DFT results

Zr₄CN₃ in Cmmm, #65 by revTPSS -> density of states within about 0.2 eV of the Fermi level 0.284 states/eV per atom
Li2RhIn in F-43m by PW91 -> energy of formation -0.38 eV/atom
PdPtTe₄O₁₀ in P1̄, #2 by rVV10 -> volume 15.3 Å³/atom
B2 CoGa in Pm-3m by r2SCAN -> volume 11.5 Å³/atom; vs experiment: volume = 11.92 Å³/atom (diffraction)